Simulation summary

Compound	Space group	Case	Theory	Remark	Result	expt.
aluminium tantalate (AlTaO4)	I4_1/a, No. 88	-	DFT-PBE	-	density 7.651 g/cc; mean distance to the closest neighbouring atom 1.834 Å; cell length a 4.804 Å; unit-cell parameter c 10.23 Å; d_min(Al–any atom) 1.797 Å	AlTaO4 (alumotantite, Pbcn): density = 7.47 g/cm³
GaBP2	R3m	+1.6% biaxial strain in the (0001) plane, other dimensions held	r2SCAN+D3(BJ)	-	me* 0.33 m0	-
SnSi7C8	P3m1, No. 156	+2.4% biaxial strain in the (0001) plane	r2SCAN+SOC	-	me* 0.38 m0	-
Ru2CuNi	Pmmm	-	LDA (VWN)	-	N(E) within ~0.2 eV of EF 1.160 states/eV per atom; mean magnitude of the group velocity on the Fermi surface 3.350 10⁵ m/s	-
macedonite (PTO)	-	-	DFT (LDA)	-	V/N 12.1 A^3/atom	volume = 12.67 Å³/atom (158 K, diffraction)
1T-tin(IV) selenide	-	+2% biaxial strain in the (0001) plane	PET-OMat-S+D3(BJ) (machine-learned potential)	-	min. optical phonon freq. at Γ (imag. as negative) 130.3 cm⁻¹	-
Li	Im-3m	-	DFT-PBEsol	-	bulk modulus B0 13 GPa	bulk modulus = 11.6 GPa (experimental value quoted from Kittel's table)
WC-type tantalum mononitride	-	-	LDA (VWN)+SOC	-	N(E) within ~0.2 eV of EF 0.027 states/eV per atom	-
GeSi7	R3m, No. 160	-0.8% biaxial strain in the (0001) plane	DFT-PBEsol	-	(0001) out-of-plane strain 0.371 %	-
PbZrO3	Pm-3m	on the lattice of PbTiO3	HSE03	-	calculated smallest valence-to-conduction band gap at the same k-point 3.236 eV	-
pyrite-type magnesium ditelluride	Pa-3, No. 205	-0.75% biaxial strain in the (111) plane	DFT (LDA)	-	min. optical phonon freq. at Γ (imag. as negative) 52.86 cm⁻¹	-
Ga4Sb2AsP	P-42m	-	DFT-PBE	-	min. optical phonon freq. at Γ (imag. as negative) 60.80 cm⁻¹	-
α-silicon nitride	-	+1% biaxial strain in the (0001) plane	DFT-PBE	-	me* 0.72 m0	Si3N4 (amorphous): electron mass = 0.5 m_e (film, approximate value)
CuCd2GaS4	I-42m	-	DFT-PBE	-	C13 53.18 GPa; C33 86.47 GPa; C44 32.24 GPa; Voigt-Reuss-Hill Poisson ratio ν_VRH 0.330; vL (polycrystal) 4.564 km s⁻¹; transverse wave speed cT in a polycrystalline solid 2.299 km s⁻¹	-
Co2N3	P-3m1, No. 164	-	DFT (r2SCAN)	-	net magnetic moment μ 0.62 μ_B/atom	-
Au2HgSn	P-6m2, No. 187	at 2 GPa	DFT-PBE	-	N(E) within ~0.4 eV of EF 0.346 states/eV per atom	-
Al2Ga2P2AsSb	Cm, No. 8	-1.5% biaxial strain in the (100) plane	HSE06@PBE	-	calculated band-gap energy 1.25 eV	-
potassium niobium oxide (KNbO3)	Pm-3m, No. 221	-	DFT-PBE	doubtful	me* 0.39 m0	-
K2Ag2SeTe	P4mm, No. 99	-	DFT-PBE	without LO-TO splitting	maximum zone-center phonon frequency (no LO-TO splitting) 130 cm⁻¹	-
NaLiTaNbO6	C2, No. 5	+1% biaxial strain in the (100) plane	DFT-PBE	-	longest Na–neighbour distance in the first coordination sphere 2.469 Å; (100) out-of-plane strain -0.436 %	-
ScGe2SbTe5	P3m1, No. 156	+0.5% uniaxial strain along [11-20]	DFT (LDA)	-	me* 0.21 m0	-
PbSi4Ge5	I-4m2, No. 119	-	GFN1-xTB (tight binding)	-	modulus of rigidity (Hill average) 30.96 GPa; E_Hill 80.80 GPa; C11 116.1 GPa; C12 36.28 GPa; C13 53.99 GPa	-
CrAsSe4	-	ultrathin sheet, +1.5% biaxial strain in its plane	DFT (LDA)	-	N(E) within ~0.2 eV of EF 0.562 states/eV per atom; near-EF spin polarization 32.92 %; largest single-site spin moment (m_max) 2.054 μB	-
LaFeSi	P4/nmm, No. 129	-	DFT-PBEsol	without LO-TO splitting	maximum zone-center phonon frequency (no LO-TO splitting) 390 cm⁻¹	-
SrGa2In2	Imm2, No. 44	-2.4% biaxial strain in the (010) plane, other dimensions held	SevenNet-l3i5 (machine-learned potential)	-	strain energy 8.302 meV atom⁻¹; half-trace of the in-plane stress tensor (compression negative) -2.286 GPa	-
TaWO5	Amm2, No. 38	-	PBE+rVV10L	doubtful: it includes the strain energy of another functional's geometry	enthalpy of formation -2.44 eV per atom	-
LaScTa2O8	Cm	-1.5% biaxial strain in the (001) plane	DFT-PBEsol	-	V/N 13.0 A^3/atom	-
RbYCr2O6	P4/mmm	-	MACE-MPA-0 (machine-learned potential)	-	V/N 11.7 A^3/atom	-
InN	F-43m	-	MS2	-	relative energy vs. the wurtzite polymorph 12.23 meV atom⁻¹	-
caesium cadmium bromide (CsCdBr3)	P6_3/mmc, No. 194	+1% uniaxial strain along [0001], other dimensions held	DFT-PBEsol	-	me* 0.31 m0	-
HgPbSTe	R3m, No. 160	-	DFT-PBEsol	without LO-TO splitting	maximum zone-center phonon frequency (no LO-TO splitting) 171 cm⁻¹	-
TaNbP2	P-6m2	-	DFT-PBEsol	-	V/N 15.5 A^3/atom	-